{"compound": "ordered In₀.₂₅Ga₀.₂₅Al₀.₅N", "space_group": "P3m1, No. 156", "system": "(112̄0) plane strained biaxially by -1%", "method": "GGA-PBEsol", "lattice constant a [Å]": 3.204, "lattice constant c [Å]": 20.92, "density [g/cm³]": 5.213, "mean distance to the nearest neighbour [Å]": 1.918, "shortest distance from In to its first shell of neighbours [Å]": 2.060, "longest distance from In to its first shell of neighbours [Å]": 2.162}
{"compound": "La₂ZnTi₃O₁₀", "space_group": "I4̄m2, No. 119", "method": "GGA-PBE", "lattice constant a [Å]": 3.841, "lattice constant c [Å]": 27.41, "density [g/cm³]": 5.313, "mean distance to the nearest neighbour [Å]": 1.990}
{"compound": "orthorhombic Ag₃Sn", "system": "(001) plane strained biaxially by -0.75%", "method": "GGA-PBE", "lattice constant a [Å]": 4.852, "lattice constant b [Å]": 6.043, "lattice constant c [Å]": 5.279, "density [g/cm³]": 9.489, "mean distance to the nearest neighbour [Å]": 2.981, "shortest distance from Sn to its first shell of neighbours [Å]": 2.995, "experiment": "Ag3Sn (Pmmn): a = 4.78, b = 5.968, c = 5.184 Å (diffraction, on the paper's own axes); unstrained Ag3Sn (Cu3Ti type (oP8), Pmmn): density 9.93 g/cm³"}
{"compound": "ordered Zn₀.₅Hg₀.₅Te", "space_group": "R3m, No. 160", "system": "(0001) plane strained biaxially by -2%", "method": "GGA-PBE", "lattice constant a [Å]": 4.434, "lattice constant c [Å]": 22.55, "density [g/cm³]": 6.763, "mean distance to the nearest neighbour [Å]": 2.709, "shortest distance from Te to its first shell of neighbours [Å]": 2.662, "longest distance from Te to its first shell of neighbours [Å]": 2.834}
{"compound": "ordered Si₀.₅Ge₀.₁₂₅Sn₀.₃₇₅", "space_group": "R3m, No. 160", "system": "(0001) plane strained biaxially by +1.6%", "method": "GGA-PBEsol", "lattice constant a [Å]": 4.189, "lattice constant c [Å]": 40.85, "density [g/cm³]": 4.343, "mean distance to the nearest neighbour [Å]": 2.502, "shortest distance from Si to its first shell of neighbours [Å]": 2.352, "longest distance from Si to its first shell of neighbours [Å]": 2.588}
{"compound": "Si₃Ge₂Sn", "space_group": "Imm2, No. 44", "system": "(001) plane strained biaxially by +1%", "method": "GGA-PBE", "lattice constant a [Å]": 4.102, "lattice constant b [Å]": 4.108, "lattice constant c [Å]": 17.16, "density [g/cm³]": 3.999, "mean distance to the nearest neighbour [Å]": 2.470, "shortest distance from Sn to its first shell of neighbours [Å]": 2.589}
{"compound": "NaLiSO", "space_group": "P3m1", "system": "at 5 GPa", "method": "GGA-PBE", "lattice constant a [Å]": 3.869, "lattice constant c [Å]": 9.197, "density [g/cm³]": 2.173, "mean distance to the nearest neighbour [Å]": 1.973, "shortest distance from Na to its first shell of neighbours [Å]": 2.259, "longest distance from Na to its first shell of neighbours [Å]": 2.761}
{"compound": "LaYO₃", "space_group": "P3m1, No. 156", "system": "(112̄0) plane strained biaxially by -1.2%", "method": "GGA-PBE", "lattice constant a [Å]": 3.790, "lattice constant c [Å]": 5.975, "density [g/cm³]": 6.089, "mean distance to the nearest neighbour [Å]": 2.323, "shortest distance from Y to its first shell of neighbours [Å]": 2.220, "longest distance from Y to its first shell of neighbours [Å]": 2.245}
{"compound": "K2NiO2", "space_group": "I4/mmm", "system": "-2.4% biaxial strain in the (001) plane", "method": "GGA-PBEsol", "lattice constant a [Å]": 3.824, "lattice constant c [Å]": 12.79, "density [g/cm³]": 2.999, "mean distance to the nearest neighbour [Å]": 2.099, "shortest distance from K to its first shell of neighbours [Å]": 2.719, "longest distance from K to its first shell of neighbours [Å]": 2.742, "experiment": "unstrained K2NiO2 (I4/mmm): a = 3.953, c = 12.853 Å"}
{"compound": "In₂CTe", "space_group": "R3m, No. 160", "system": "(0001) plane strained biaxially by +1%", "method": "GGA-PBEsol", "lattice constant a [Å]": 3.987, "lattice constant c [Å]": 21.58, "density [g/cm³]": 6.193, "mean distance to the nearest neighbour [Å]": 2.369, "shortest distance from In to its first shell of neighbours [Å]": 2.173, "longest distance from In to its first shell of neighbours [Å]": 2.326}
{"compound": "ThOs₂Si₂", "space_group": "I4/mmm, No. 139", "system": "+1.5% uniaxial strain parallel to [001]", "method": "r²SCAN", "lattice constant a [Å]": 4.209, "lattice constant c [Å]": 9.904, "density [g/cm³]": 12.66, "mean distance to the nearest neighbour [Å]": 2.573, "shortest distance from Th to its first shell of neighbours [Å]": 3.249, "longest distance from Th to its first shell of neighbours [Å]": 3.638, "experiment": "unstrained ThOs2Si2 (I4/mmm): a = 4.19 Å"}
{"compound": "TiNbCo₄", "space_group": "Pmma, No. 51", "system": "(010) plane strained biaxially by +0.8%", "method": "GGA-PBEsol", "lattice constant a [Å]": 4.705, "lattice constant b [Å]": 4.640, "lattice constant c [Å]": 6.655, "density [g/cm³]": 8.605, "mean distance to the nearest neighbour [Å]": 2.460, "shortest distance from Nb to its first shell of neighbours [Å]": 2.737}
{"compound": "ordered Hf₀.₅Ti₀.₅CuGe", "space_group": "I4mm, No. 107", "system": "(110) plane strained biaxially by +2.4%", "method": "GGA-PBEsol", "lattice constant a [Å]": 3.713, "lattice constant c [Å]": 13.54, "density [g/cm³]": 8.879, "mean distance to the nearest neighbour [Å]": 2.576, "shortest distance from Cu to its first shell of neighbours [Å]": 2.536, "longest distance from Cu to its first shell of neighbours [Å]": 2.986}
{"compound": "Cr3Co9O16", "space_group": "C222", "method": "PBE+U", "lattice constant a [Å]": 8.329, "lattice constant b [Å]": 8.404, "lattice constant c [Å]": 8.409}
{"compound": "ScBiMn₂O₆", "space_group": "R3, No. 146", "system": "+3.6% uniaxial strain parallel to [0001]", "method": "GGA-PBEsol", "lattice constant a [Å]": 5.287, "lattice constant c [Å]": 14.33, "density [g/cm³]": 6.603, "mean distance to the nearest neighbour [Å]": 2.019, "shortest distance from Sc to its first shell of neighbours [Å]": 2.109, "longest distance from Sc to its first shell of neighbours [Å]": 2.165}
{"compound": "ordered SnS₁.₇₅Se₀.₂₅", "space_group": "Cm, No. 8", "system": "-1% uniaxial strain parallel to [001]", "method": "PBE+D3(BJ)", "lattice constant a [Å]": 13.32, "lattice constant b [Å]": 3.699, "lattice constant c [Å]": 12.64, "density [g/cm³]": 4.717, "mean distance to the nearest neighbour [Å]": 2.581, "shortest distance from Se to its first shell of neighbours [Å]": 2.686}